Computed values

According to PBE+D3(BJ), ordered Ga0.2Al0.8P(100) [#44] (7.8 Å thick layer) has an electron affinity χ of 4.22 eV.
According to BLYP, the (11-20) surface of TaS [P-6m2] (4.9 Å film) has an electron work function of 3.27 eV.
At the DFT-LDA level, In5Al2GaTe8 [#5] shows a harmonic mean of the directional hole effective masses of 0.281 m_e.
At the PBE+D3(BJ) level, a (001)-oriented surface of cassiterite (tin dioxide) (4.8 Å thick layer) shows a calculated bandgap of 0.50 eV. Experiment gives SnO2 (P42/mnm) a band gap of 3.6 eV (n-type).
At the HSE06 hybrid DFT level, the (11-20) surface of InAlPAs [R3m] (6.2 Å film) shows an electron affinity χ of 4.57 eV.
According to HSE06@PBE, HfSnS4 [#74] has a calculated maximum gap around the Fermi energy of 1.209 eV and a calculated HOMO-LUMO gap of 1.209 eV.
At the DFT (PBE) level, the (10-11) surface of MgAl4 [R-3m] (10.1 Å film) shows a mean distance to the closest neighbouring atom of 2.767 Å, a film thickness (nucleus to nucleus) of 8.900 Å and a shortest interatomic contact of 2.707 Å.
At the PBE+D3(BJ) level, a neutral Ag-on-Al antisite defect (Ag_Al) in Cs2AgAlCl6 [#225] (supercell size: 40 atoms) shows a calculated maximum gap around the Fermi energy of 1.725 eV and a calculated HOMO-LUMO gap of 0.000 eV.
At the DFT (PBEsol) level, TiMoN2 [P-3m1] (remark: without LO-TO splitting) shows a highest-frequency Γ mode without LO–TO splitting of 622 cm^-1.
According to PBE+D3(BJ), Bi substituting for Ta in TaMoS3Se [P3m1] (1 in 4) has a DOS near EF (about ±0.4 eV) of 0.220 states/eV per atom.
At the WC level, rock salt lead selenide [#225] shows an average volume per atom of 28.3 Å^3/atom. In the lab, it shows a volume of 28.67 Å³/atom (298 K, diffraction).
At the SevenNet-0 (machine-learned potential) level, a neutral O interstitial in KLiTa2O6 [R3] (30-atom cell, from the pure elements) shows a defect formation enthalpy ΔHf of 1.06 eV.